1. VCr8 [I4/mmm]: GGA-PBEsol V/N 11.3 Å^3/atom
2. triclinic S4 Sc3 [#2], substitutional phosphorus impurity at the sulfur site (P_S) (4-fold site), 1 in every 16 substituted: r2SCAN meta-GGA a-axis length 3.691 Å, b-axis lattice constant 6.385 Å, unit-cell edge length c 6.429 Å, average distance from the impurity site to the 4 nearest atoms 2.537 Å, relative change in volume per atom 0.778 %
3. trigonal C1 Ga6 Ti10 [#162], substitutional germanium impurity at the gallium site (Ge_Ga), 1 in every 18 substituted: r2SCAN+SOC (remark: doubtful: it includes the strain energy of another functional's geometry) energy of substitution -0.73 eV
4. wurtzite-stannite Ag2ZnSiS4: GGA-PBEsol calculated bandgap energy 1.33 eV; vs observed: Ag2ZnSiS4 (Pc): optical gap 3.28 eV (at an unstated temperature, by diffuse reflectance spectroscopy)